formula & symmetry & system & functional & remark & result & measured \\
\hline
ZnPbTe2 & #156 & - & r²SCAN+rVV10 & - & lowest optical-branch frequency at the BZ center (negative for an imaginary mode) 16.30 cm-1 & - \\
Ag3SO4F & #215 & - & PBEsol & - & hole eff. mass (directional harmonic avg.) 1.321 m0; Voigt–Reuss–Hill shear modulus 3.46 GPa; Hill Young's modulus EH 10.22 GPa; elastic constant C11 79.67 GPa; elastic constant C12 71.72 GPa & - \\
Co2AlGe2 & P-3m1 & - & SCAN & - & electronic density of states near the Fermi level (within about 0.2 eV) 0.362 states/eV per atom & - \\
CsNa2InCl6 & R3 & - & HSE06 & - & lowest optical-branch frequency at the BZ center (negative for an imaginary mode) 29.10 cm-1 & - \\
ordered Hf1.5Ti0.5BiP & #156 & - & HSE06 & - & mean atomic volume 20.5 Å³/atom & - \\
Pd2Nb & #63 & constrained to the NbNi2 lattice & r2SCAN & - & λ 0.452; conduction-electron mean free path at 300 K 5.857 nm & - \\
PtAu2Zn & P4mm & - & PET-OMat-S (machine-learned potential) & - & elastic constant C44 36.80 GPa; Poisson's ratio νH in the Hill approximation 0.407; polycrystalline longitudinal elastic wave velocity vl 3.321 km/s; polycrystalline transverse sound velocity 1.314 km/s; elastic-constant Debye temperature TD 174.8 K & - \\
Cu2TaScCa & #119 & - & PBEsol & - & mean atomic volume 19.6 Å³/atom & - \\
La4PAsBiSb & #10 & - & HSE06 & - & mean atomic volume 31.9 Å³/atom & - \\
CuCoMo6 & #200 & - & AM05+SOC & - & electronic density of states near the Fermi level (within about 0.2 eV) 1.142 states/eV per atom; magnitude of the largest atomic orbital magnetic moment 0.057 μB & - \\
GaAgSTe & #9 & - & HSE06 & - & formation energy per atom -0.48 eV per atom & - \\
Ti3N4 & #220 & constrained to the Zr3N4 lattice & r2SCAN & - & average distance from each atom to its closest neighbor 1.946 Å; mean bond length between the Ti site and its 8 nearest neighbours 2.431 Å & - \\
Hf2SnS2Se4 & P3m1 & - & HSE06+D3(BJ) & - & calculated minimum direct energy gap 1.987 eV; hole eff. mass (directional harmonic avg.) 0.281 m0 & - \\
Li2O & Fm-3m & - & PET-OMAD-S (machine-learned potential) & - & lowest optical-branch frequency at the BZ center (negative for an imaginary mode) 442.4 cm-1 & - \\
Sn2Cu2AuAg3 & #38 & - & HSE06 & - & formation energy per atom -0.01 eV per atom & - \\
MgSiO3 & R32 & - & LDA & - & bulk modulus 229 GPa & MgSiO3 (orthorhombic perovskite, Pnma): bulk modulus = 245 GPa (Brillouin spectroscopy) \\
TaAg7O6 & #146 & - & MACE-MPA-0+D3(BJ) (machine-learned potential) & - & lowest optical-branch frequency at the BZ center (negative for an imaginary mode) 27.78 cm-1 & - \\
InLa2NaTe4 & #10 & - & PBEsol & - & bulk modulus 30 GPa & - \\
ordered ZnSe0.2Te0.8 & #82 & - & GW (G0W0@r²SCAN) & - & calculated minimum direct energy gap 2.393 eV & - \\
ordered Cd0.4Hg0.2Zn0.4S & #160 & - & r²SCAN+D3(BJ)+SOC & - & hole eff. mass (directional harmonic avg.) 0.464 m0 & - \\
Ga5PAs3Sb & R3m & +2.25% uniaxial strain along [11-20] & PBEsol & - & unit-cell parameter c 49.29 Å; theoretical density 5.125 g/cm3; average distance from each atom to its closest neighbor 2.442 Å; shortest As–neighbor distance in the first coordination shell 2.435 Å; maximum first-shell As–neighbour separation r_max 2.485 Å; mean strain normal to the load axis -0.568 % & - \\
SrAl2SnSi & I4mm & - & LDA & doubtful & electronic density of states near the Fermi level (within about 0.2 eV) 0.310 states/eV per atom & - \\
HfCdO3 & #148 & (10-10) plane strained biaxially by +1.6% & PBEsol & without LO-TO splitting & ω_max(Γ) 631 cm-1 & - \\
ordered Cd0.5Hg0.5S & #160 & - & PBEsol & doubtful: the gap is so narrow that the bands may be crossed or inverted & calculated minimum direct energy gap 0.048 eV & - \\
SnY2Te4 & #12 & - & TASK & doubtful & electron effective mass 0.31 m0 & - \\
CoPdO2 delafossite & - & (0001) plane strained biaxially by +1.2% & HSE06 & - & calculated energy gap 0.00 eV & unstrained CoPdO2 (delafossite, R-3m): band gap = 0 eV (metallic, no gap) \\
Cu3Ti5 & #229 & - & LDA & - & electronic density of states near the Fermi level (within about 0.2 eV) 1.545 states/eV per atom & - \\
full-Heusler GaMnCo2 & - & - & PBEsol+DMFT & - & largest paramagnetic-state d-shell local moment at long times 3.290 μB; instantaneous d-shell moment (maximum over sites) 3.503 μB & - \\
ordered Ba2Si0.5Ge0.5O4 & #31 & - & HSE06 & - & mean Ge–neighbor distance (4 nearest neighbors) 1.752 Å & - \\
HfSe2 & #166 & pressurized to 1 GPa & r²SCAN+D3(BJ) & - & lowest optical-branch frequency at the BZ center (negative for an imaginary mode) 106.3 cm-1; direction-averaged lattice contribution to the thermal conductivity at 300 K 9.177 W/mK; lattice thermal conductivity perpendicular to the c axis at 300 K 12.35 W/mK; phonon thermal conductivity along the c-axis at 300 K 2.829 W/mK; Tr(κL)/3 at 300 K with zero isotopic mass variance 9.269 W/mK & - \\
Bi2CuLa & #129 & - & r²SCAN+SOC & - & formation energy per atom -0.62 eV per atom & - \\
BaNaSF & #129 & - & PBEsol & - & lowest optical-branch frequency at the BZ center (negative for an imaginary mode) 70.43 cm-1; average electronic part of the relative permittivity 3.823; static refractive index n(0) averaged over directions 1.955; linear birefringence (e-ray index minus o-ray index) -0.082 & - \\